Computed values

wurtzite BeO (P63mc), vacancy on O's site, charge +2, no free-carrier scattering, averaged over directions
functional: PBEsol (partly with r2SCAN force constants) + T-matrix and Boltzmann transport
remark: the same calculation in r2SCAN missed its lab check on dopants that give free carriers; the defect's scattering is probably a little low; a lower structure may have been missed; this charge state may not be the stable one
defect density threshold for 10% suppression of κph at T = 300 K: 6.5e+18 cm⁻³
defect density threshold for 50% suppression of κph at T = 300 K: 7.7e+19 cm⁻³

the reaction cyclo[CCHCHCH(O)CHCH]* + O* → cyclo[CCCHCH(O)CHCH]* + OH* on Mo(110)
functional: rev-vdW-DF2
remark: not checked against measurements
reaction energy E_rxn, non-interacting separate adsorbates: 0.53 eV

amorphous hydrogenated silicon carbide (a-SiC:H) containing 42 at.% hydrogen (Si40C44H60 model), one He atom, bottleneck in one glass cell, ring composition 14 Si + 14 C, center-to-nearest-atom distance 1.23 Å in the unperturbed host, shortest contact r(He···H) = 1.78 Å
functional: rev-vdW-DF2 on r2SCAN+rVV10 geometries
remark: not checked against measurements; the glass is a bond-switching model
energy barrier for permeation from the gas phase to the highest saddle point on the most favourable path through the glass: 0.63 eV
energy barrier for diffusion along the easiest path through the glass (highest point minus lowest-energy site): 0.65 eV

amorphous InGaZnO_x (In/Ga/Zn molar ratio 1/3/6), O atom (bonded to 1 In, 1 Ga and 1 Zn; 3.93 Å from the defect) at an O vacancy holding one H (charge +1; as H on metal; the missing O was bonded to 1 Ga and 2 Zn; nearest metals Ga at 1.8 Å, Zn at 1.9 Å, Zn at 2.3 Å, Zn at 2.6 Å and Ga at 3.3 Å)
functional: r²SCAN
remark: not checked against measurements; a learned potential made the glass; without the cell's charged background, about 0.2 eV higher per unit of positive charge; with the core hole its sign may differ
initial-state contribution to the O 1s binding energy shift from the average over O atoms in the defect-free film: -0.25 eV
O 1s binding energy shift in the initial-state approximation, relative to the same atom without the defect: 0.09 eV

amorphous In-Ga-Zn oxide (In:Ga:Zn = 5:1:6), In atom (neighbours O at 2.06, 2.09, 2.22, 2.23 and 2.35 Å; nearest metal Zn at 3.26 Å; 2.27 Å from the defect) at an O vacancy (charge +1; the missing O was bonded to 4 In; nearest metals In at 1.7 Å, In at 2.2 Å, In at 2.3 Å, In at 2.4 Å and Zn at 3.7 Å)
functional: HSE06 on r2SCAN geometries
remark: a learned potential made the glass; it may ionize in a larger cell; this form is never the stable one in HSE06
integrated s spin density within the atom's PAW sphere: 0.009 electrons
p component of the local spin magnetization in the PAW sphere: -0.001 electrons
d-orbital spin population in the atom's PAW sphere: 0.000 electrons

the gas-phase reaction TiCp2(OH)2 → TiCp2(OH) + OH
functional: r2SCAN-D4//PBE0-D3(BJ)
remark: not checked against measurements
bond strength as the dissociation enthalpy at T = 298 K: 341.4 kJ mol⁻¹

La2Ir7 (R-3m, rhombohedral), structure optimized with r2SCAN
functional: r2SCAN+SOC + Boltzmann transport with a constant mean free path
remark: the same calculation in r2SCAN missed its lab check
low-field Hall coefficient R0 for H ∥ a at T = 295 K: 0.568 ×10⁻¹⁰ m³/C
low-field ordinary RH (295 K, H ∥ c): -0.499 ×10⁻¹⁰ m³/C
low-field ordinary Hall constant at 295 K, averaged over field directions (positive if hole-like): 0.212 ×10⁻¹⁰ m³/C

cobalt monosilicide (CoSi) (P2_13, cubic), freestanding 1.1 nm thick membrane with (100) surface orientation, made, 20-atomic-layer slab, both surfaces Co/Si-terminated and cut 0.87 Å above the next Co/Si layer, ordered H adlayer on the top surface at 5.2 atoms/nm²
functional: PBEsol on rescaled r2SCAN geometries
remark: functionals differ widely on its moments
maximum atomic magnetic moment: 0.50 μ_B
lowest signed atom-resolved magnetic moment (positive along the largest moment): -0.04 μ_B
Σμ_i over all atoms in the 21-atom cell: 0.42 μ_B

a single Au adatom on bare β-Si3N4(0001), unreacted with the surface
functional: HSE06+D3(BJ)//r2SCAN+rVV10
remark: the same calculation in r2SCAN+rVV10 missed its lab check; the surface is metastable, as it has a lower form
energy gain on adsorption of an isolated atom, E(slab) + E(free atom) − E(adatom/slab): 2.50 eV

the aqueous equilibrium [Ca(H2O)9]²⁺ + SO4²⁻ ⇌ [Ca(SO4)(H2O)5] + 4 H2O, ligand, in any protonation state: sulfate
functional: PBE0-D3(BJ)/SMD//B3LYP-D4 with no outer waters
remark: the same calculation in ωB97M-V/SMD missed its lab check; the method's mean absolute error on like measurements is 8.8 log units
log10 of the association constant at 25 °C: 13.3

amorphous InGaO_x (In/Ga = 1/5), O atom (bonded to 3 Ga at 1.84 to 1.95 Å) (the higher in coupling of 2 such), pristine, quenched model 2
functional: HSE06 on r2SCAN geometries
remark: such values missed their lab check; a learned potential made the glass
oxygen-17 quadrupolar coupling C_Q: 5.16 MHz

FeH(CO)4 + H⁻ channel of DEA to gaseous FeH2(CO)4
functional: PBE0-D3(BJ)//ωB97X-D3(BJ)
remark: not checked against measurements
0 K thermochemical limit for the reaction: 2.03 eV

substitutional Al on the Ta site in amorphous Ta39Al14N47, averaged over the different sites
functional: PBEsol on r2SCAN geometries
remark: not checked against measurements; a learned potential made the glass; some hops don't start from their lowest state; sites were chosen for an easy hop of the host's atom
attractive interaction energy with a neighbouring Ta vacancy (negative if repulsive): 0.06 eV
migration energy for exchange with a neighbouring Ta vacancy: 0.32 eV
vacancy-assisted diffusion activation energy measured from the Ta self-diffusion value (difference of migration barriers, less the binding to the vacancy): -1.26 eV

amorphous MgSiO3, reaction Mg-O + H2O → Mg-OH + H-O of one molecule with one Mg-O bond, mean over 3 typical bonds
functional: r2SCAN+rVV10
remark: this method missed its lab check on reaction energies; a learned potential made the glass; the search is unsure in glasses with a metal; many such bonds gave no path; at some sites the attacked bond doesn't fully break; at some sites the product is barely a minimum
ΔE_rxn (vs. free molecule + empty glass, negative = favourable): 0.45 eV

tantalum(III) nitride (TaN) (P-6m2, hexagonal), diffusion of interstitial hydrogen, highest saddle point for 3D diffusion, H coordinated by 1 N, host N displaced from lattice sites
functional: r²SCAN
shortest H-N interatomic distance: 1.05 Å
H offset from the closest perfect-lattice N position (a vacancy): 0.81 Å
jump length λ of the hydrogen atom: 2.94 Å

Ni5Ga3 (Cmmm), (100) top surface, current in that plane and perpendicular to [001], single crystal with fully diffuse surfaces, with the a axis shorter than b
functional: r2SCAN + a Boltzmann size-effect model
remark: not checked against measurements; its bulk resistivity comes from a calculation that missed its lab check
resistivity of a 5 nm wide square wire at 295 K: 54.9 μΩ cm
resistivity of a 10 nm wide square wire at 295 K: 35.4 μΩ cm
resistivity of a 20 nm wide square wire at 295 K: 25.6 μΩ cm

Heusler LuPd2Sn
functional: GGA-PBEsol
lattice parameter along the a axis: 6.619 Å
observed: a = 6.64 Å (polycrystal, powder X-ray diffraction)

wurtzite aluminium nitride (P6_3mc, hexagonal), hydrogen in an interstitial position complexed with hydrogen in an interstitial position, minimum-energy configuration at every charge state
functional: HSE
remark: the pair may not be bound; not checked against measurements
(0/2−) CTL above the VBM: 4.21 eV
shift per unit pressure of the (0/-2) defect level measured from the valence band edge, ET − EV: 11 meV/GPa
shift per unit pressure of the (0/-2) trap depth measured from the conduction band edge, EC − ET: 32 meV/GPa

the reaction Rh(acac)(cod)* → Rh(CH3C(O)CHC(CH2)O)(cod)* + H* on Rh(111) precovered with 2.5 CH3 per nm², 1.57 nm² cell, acac: acetylacetonate, cod: 1,5-cyclooctadiene
functional: RPBE//rev-vdW-DF2
remark: the search may have missed a lower arrangement of the layer
ΔETS relative to the clean surface (gas-phase reference for both): -0.16 eV

monoclinic zirconium(IV) oxide, tin incorporated on the zirconium sublattice, minimum-energy configuration at every charge state
functional: DD-r2SCAN
remark: not checked against measurements
V_rel (q = -2, EF = VBM): 16.1 Å^3
relaxation volume (charge state -2, electron reservoir at the CBM): 15.5 Å^3
dE_f/dε_∥ ((001) biaxial strain, tension positive, charge state -2, EF = E_VBM): -273 meV/%
linear coefficient of E_f(ε) for uniaxial stress in the [100] direction, ε > 0 in tension, charge state -2, εF at the VBM: -165 meV/%

Al(CH3)ClF(ads) on Al3Ta(110) with Al termination
functional: rev-vdW-DF2
internal Al-Cl bond length of the adsorbate: 2.36 Å
internal Al-F bond length of the adsorbate: 1.87 Å

bare Cu(111), ordered monolayer of the thiol C11H22S (R-SH → RS* + ½ H2, R = undec-10-enyl), 4.55 molecules per nm², 1 per cell
functional: rev-vdW-DF2
remark: not checked against measurements
work function Φ of the uncoated substrate: 5.06 eV

oxidative addition RhCl(CO)(g) + SiH2Cl2(g) → Rh(SiH2Cl)Cl2(CO)(g)
functional: transition-state theory with Eckart tunneling on ωB97M-V//ωB97X-D3(BJ)
remark: this method missed its lab check on rates; a lower saddle may exist; needs a change of spin, so may be far slower; overstated, as the saddle lies below the reactants; may be far slower at low pressure
log10 of the HPL rate coefficient (cm³ molecule⁻¹ s⁻¹) on the singlet PES at 100 °C: -11.7
log10 of the HPL rate coefficient (cm³ molecule⁻¹ s⁻¹) on the singlet PES at 200 °C: -12.3
log10 of the HPL rate coefficient (cm³ molecule⁻¹ s⁻¹) on the singlet PES at 300 °C: -12.7
log10 of the HPL rate coefficient (cm³ molecule⁻¹ s⁻¹) on the singlet PES at 400 °C: -12.9

reconstructed fluorinated β-Ga2O3(010) with terminal and bridging F after adsorption of 5.8 HF/nm², 1.37 nm² surface cell
functional: r2SCAN+rVV10
remark: a rebuilt layer, which a real surface needn't reach
valence band maximum of the slab's upper half relative to vacuum: -7.71 eV
E_CBM − E_vac for the slab's top half: -4.34 eV